Calculated properties

## NiAs-type AlAs (space group No. 194)
HISS results
volume: 17.7 Å³ per atom
experiment: AlAs (F-43m): volume 22.67 Å³/atom (diffraction)

## monoclinic YCuSnSe2S (space group No. 9), +2.4% biaxial strain in the (100) plane, other dimensions held
DFT-HSE06 results
theoretical direct gap Eg,dir: 2.199 eV

## rhombohedral Rh5Sn (space group No. 155)
vdW-DF3-opt2 results
formation energy: -0.10 eV/atom

## tetragonal CaZnGa2Al (space group No. 119), +1.5% biaxial strain in the (001) plane
BEEF-vdW results
near-Fermi-level density of states (DOS, window half-width ≈ 0.2 eV): 0.240 states/eV per atom
strain energy per atom: 2.629 meV atom⁻¹
avg. in-plane stress (+ = tension): 1.601 GPa

## tetragonal WPtAg (space group No. 129), -1.2% biaxial strain in the (001) plane
DFT-r2SCAN results
volume: 15.8 Å³ per atom

## Nb2IrCu (space group P4/mmm), on the lattice of Nb2IrPd
DFT-PBEsol results
near-Fermi-level density of states (DOS, window half-width ≈ 0.2 eV): 0.911 states/eV per atom
Fermi velocity averaged over the Fermi surface: 4.388 10⁵ m/s
Drude ħω_p (rms average over x, y and z): 6.276 eV
ħω_p,ab: 6.794 eV
Drude plasma frequency for light polarized along c: 5.086 eV
direction-averaged ρλ: 6.774 10⁻¹⁶ Ω m²

## rhombohedral YNiAuZn (space group No. 160), +2.25% biaxial strain in the (0001) plane
DFT-r2SCAN results
lowest zone-centre optic mode frequency (negative when imaginary): 85.75 1/cm

## tetragonal Mg3AuAg2 (space group No. 123)
DFT-r2SCAN results
basal-plane ρe-ph at room temperature: 4.976 μΩ·cm
300 K lattice-scattering resistivity along c: 5.470 μΩ·cm
electron-phonon coupling constant λ: 0.276
electron MFP at room temperature: 20.48 nm